DFT results

We ran PBE0@PBE on the (001) facet of O4SnZr [I41/amd] (3.4 Å film) and found that its calculated smallest direct gap is 2.326 eV.
When Cu2InO4Sc [P-3m1] is calculated with LDA, the calculated smallest direct gap is 1.217 eV.
We ran HSE06@PBE on the (100) facet of AgAlLi2N2 [Pmn21] (9.7 Å film) (remark: doubtful: the cells may differ in a second way, such as a distortion that only some of them made, so their differences needn't come from the stated change) and found that its calculated smallest direct gap is 1.898 eV.
We ran PBE0@PBE on the (110) facet of rocksalt sodium chloride (6.0 Å film) and found that its calculated smallest direct gap is 6.058 eV. As measured, bulk NaCl (Fm-3m) has a band gap of 8.6 eV (298 K).
When a nanosheet of BrPZn2 [R3m] (3 layers) is calculated with HSE (remark: doubtful: the run may have ended in a false, metastable or unconverged electronic or spin state), the calculated smallest direct gap is 0.776 eV.
When the (010) facet of AlAs5Ga2In2 [Cm] (8.2 Å film) is calculated with LDA, the calculated smallest direct gap is 1.157 eV.
When S3Se3Sn2Zr [Cm] is calculated with PBE0@PBE, the calculated smallest direct gap is 2.138 eV.
We ran LDA on a sheet of WSeTe [P63mc] (1 layer) and found that its calculated smallest direct gap is 1.526 eV.
When the (11-20) facet of Ag2BrCl [R-3m] (3.9 Å film) is calculated with HSE06@PBE, the calculated smallest direct gap is 2.953 eV.
We ran GGA-PBEsol on the (001) facet of rocksalt cadmium sulfide (16.2 Å film) (remark: doubtful: the gap is so narrow that the bands may be crossed or inverted) and found that its calculated smallest direct gap is 1.247 eV. As measured, bulk CdS (P63mc) has a band gap of 2.4 eV (295 K).
We ran HSE on the (11-20) facet of HgSSeZn [P3m1] (8.0 Å film) and found that its calculated smallest direct gap is 2.198 eV.
We ran GGA-PBE on NbN [I41md] and found that its calculated smallest direct gap is 0.653 eV.
We ran HSE06@PBE on GeO4Si [I41md] and found that its calculated smallest direct gap is 4.854 eV.
We ran LDA on the (110) surface of xenotime YPO4 [I41/amd] (9.7 Å film) and found that its calculated smallest direct gap is 4.774 eV. In experiments on bulk YPO4 (I41/amd), the band gap is 8.1 eV.
When rutile SnO2 [P42/mnm] is calculated with LDA, the calculated smallest direct gap is 0.618 eV. In experiments on it, the band gap is 3.5 eV (approximate).
When AlAs3GaIn [Cm] is calculated with HSE06@PBE, the calculated smallest direct gap is 1.027 eV.
When the (10-10) facet of cinnabar-type mercury selenide (9.8 Å film) is calculated with HSE06@PBE, the calculated smallest direct gap is 1.969 eV. Measurements on bulk HgSe (F-43m) find a band gap of 0.0 eV (zero-gap material).
When the (100) facet of N6Sc5Y [C2/m] (14.6 Å film) is calculated with GGA-PBE (remark: doubtful: the gap is so narrow that the bands may be crossed or inverted), the calculated smallest direct gap is 0.307 eV.
We ran GGA-PBE on the (11-20) facet of CGe2Si3 [P3m1] (3.6 Å film) and found that its calculated smallest direct gap is 0.719 eV.
We ran HSE06@PBE on the (110) facet of FH3Na4 [P4/mmm] (7.2 Å film) and found that its calculated smallest direct gap is 4.397 eV.
When the (001) surface of Ta3N5 [Cmcm] (10.2 Å film) is calculated with HSE06@PBE, the calculated smallest direct gap is 2.579 eV.
We ran HSE06@PBE on a nanosheet of MoS2Se2W [Cm] (2 layers) and found that its calculated smallest direct gap is 2.006 eV. As measured, MoS2Se2W (alloy, P63/mmc) has an optical gap of 1.74 eV (nanostructure, UV-Vis absorbance).
We ran r²SCAN on MoS4W [Pmma] and found that its calculated smallest direct gap is 1.575 eV. Experiment gives MoS4W (alloy, P63/mmc) a smallest direct gap of 1.92 eV (80 K, reflectance).
We ran HSE on a nanosheet of SSb4Se2Te3 [Cm] (3 layers) and found that its calculated smallest direct gap is 0.457 eV.